Computed values

InPuF6 in Fm-3m was studied in r2SCAN+U, where its volume equals 21 Å³ per atom. Within DFT-r2SCAN, cubic La₄MgIr in No. 216 is found to have a volume of 31 Å³ per atom. Within DFT-r2SCAN, YZr2Al2 in P4/mbm is found to have a volume of 22 Å³ per atom. Within r2SCAN+rVV10, CsAuTe3 in C2/c is found to have a volume of 38 Å³ per atom. Within DFT-r2SCAN, orthorhombic BaO₃ in No. 41 is found to have a volume of 17 Å³ per atom. Within DFT-r2SCAN, tetragonal Cr₃Al₄ in No. 139 is found to have a volume of 14 Å³ per atom. Within r2SCAN+rVV10, monoclinic C₁₂H₁₇NO₆ in No. 4 is found to have a volume of 8 Å³ per atom. tetragonal Zr₃NbRu₂ in No. 123 was studied in DFT-r2SCAN, where its volume equals 18 Å³ per atom. Rb3Ce2ZrS6 in C2/m was studied in r2SCAN+rVV10, where its volume equals 28 Å³ per atom. Within DFT-r2SCAN, Ca2Zn3Sn in Fmmm is found to have a volume of 23 Å³ per atom. Within r2SCAN+rVV10, C4H4O6Pb in P212121 is found to have a volume of 10 Å³ per atom. Measurements on it find a volume of 9.82 Å³/atom (296 K, diffraction). TlSr5I5 in C2/m was studied in r2SCAN+rVV10, where its volume equals 43 Å³ per atom. Within DFT-r2SCAN, BaRhPdSn2 in P4/nmm is found to have a volume of 24 Å³ per atom. Within r2SCAN+rVV10, Sr2SbCl in I41/amd is found to have a volume of 34 Å³ per atom. rhombohedral Y₂AgSe in No. 166 was studied in r2SCAN+rVV10, where its volume equals 25 Å³ per atom. Within DFT-r2SCAN, tetragonal Sc₂TiPd₉ in No. 123 is found to have a volume of 15 Å³ per atom. Na2Sc2ZrSe6 in C2/m was studied in r2SCAN+rVV10, where its volume equals 24 Å³ per atom. Sc2Mo2C3 in C2/m was studied in DFT-r2SCAN, where its volume equals 13 Å³ per atom. monoclinic Ba₂Mg₃Ge₄ in No. 12 was studied in DFT-r2SCAN, where its volume equals 25 Å³ per atom. Rb2U2VS6 in C2/m was studied in r2SCAN+rVV10, where its volume equals 28 Å³ per atom. Within DFT-r2SCAN, tetragonal Zn₂AuInS₄ in No. 121 is found to have a volume of 22 Å³ per atom. Within DFT-r2SCAN, Ti6Ir7Ga16 in Fm-3m is found to have a volume of 15 Å³ per atom. Within DFT-r2SCAN, tetragonal Zr₄IrPd in No. 124 is found to have a volume of 20 Å³ per atom. Within DFT-r2SCAN, rhombohedral LaPd₄GaAl₂ in No. 166 is found to have a volume of 18 Å³ per atom. Within DFT-r2SCAN, monoclinic Ba₃AgZn₃ in No. 12 is found to have a volume of 33 Å³ per atom. cubic Tb₅Mg₂₄ in No. 217 was studied in DFT-r2SCAN, where its volume equals 25 Å³ per atom. CaAu2SnSe4 in I222 was studied in r2SCAN+rVV10, where its volume equals 27 Å³ per atom. monoclinic CeCuTeS in No. 14 was studied in DFT-r2SCAN, where its volume equals 23 Å³ per atom. rhombohedral CsLuSe₂ in No. 166 was studied in r2SCAN+rVV10, where its volume equals 31 Å³ per atom. Within r2SCAN+rVV10, monoclinic Cu₂UBr₆ in No. 15 is found to have a volume of 29 Å³ per atom. rippite (KNbSi₂O₇) was studied in DFT-r2SCAN, where its volume equals 14 Å³ per atom. In the lab, it shows a volume of 14.13 Å³/atom (diffraction). Within DFT-r2SCAN, monoclinic Cu₃Ag in No. 12 is found to have a volume of 13 Å³ per atom.